Calculated properties

Li6CO (space group P-6m2)
functional: MACE-MPA-0 (machine-learned potential)
mean atomic volume: 10 Å³ per atom

Ag2Ni3SbO8 (space group R-3m)
functional: PBEsol
mean atomic volume: 11 Å³ per atom

rhombohedral perovskite lanthanum gallate, under uniaxial strain of -0.75% in the [0001] direction
functional: PBE
mean atomic volume: 12 Å³ per atom
observed: unstrained LaGaO3 (R-3c): volume = 11.91 Å³/atom (diffraction)

Ba2Mn2Sb3Bi (space group I4mm)
functional: PET-OMat-S (machine-learned potential)
mean atomic volume: 31 Å³ per atom

ZrHf3Si4 (space group Pmm2)
functional: LDA
mean atomic volume: 17 Å³ per atom

copper
functional: SevenNet-l3i5 (machine-learned potential)
mean atomic volume: 12 Å³ per atom
observed: volume = 11.81 Å³/atom (diffraction)

TaNbS8 (space group P422)
functional: PET-MAD-S 1.6 (machine-learned potential)
mean atomic volume: 19 Å³ per atom

Tl2Ga2SSe3 (space group P3m1)
functional: optB88-vdW
mean atomic volume: 28 Å³ per atom

Al2PAs (space group R3m), -1.5% uniaxial strain along [1-100]
functional: PBEsol
mean atomic volume: 22 Å³ per atom

wurtzite aluminum antimonide
functional: PBE+D4
mean atomic volume: 29 Å³ per atom
observed: AlSb (F-43m): volume = 28.86 Å³/atom (diffraction)

strontium metaniobate (space group P4/mmm), +0.75% isotropic strain within the (001) plane
functional: PBEsol
mean atomic volume: 14 Å³ per atom
observed: unstrained SrNb2O6 (P21/c): volume = 13.18 Å³/atom (diffraction)

CuZnO2 (space group P-4m2), +2% isotropic strain within the (001) plane
functional: PBE
mean atomic volume: 12 Å³ per atom

Ag3Cu9Sn4 (space group Pm)
functional: PBE
mean atomic volume: 16 Å³ per atom

AgCrZrTe4 (space group P2/m)
functional: PBE
mean atomic volume: 28 Å³ per atom

Mg2ZnO3 (space group P-3m1), under uniaxial strain of +1% in the [0001] direction
functional: rigid-ion Morse (force field)
mean atomic volume: 9 Å³ per atom

PtBi2 (space group P-3m1), started as C2/m
functional: LDA
mean atomic volume: 26 Å³ per atom
observed: PtBi2 (Pa-3): volume = 25.08 Å³/atom (diffraction)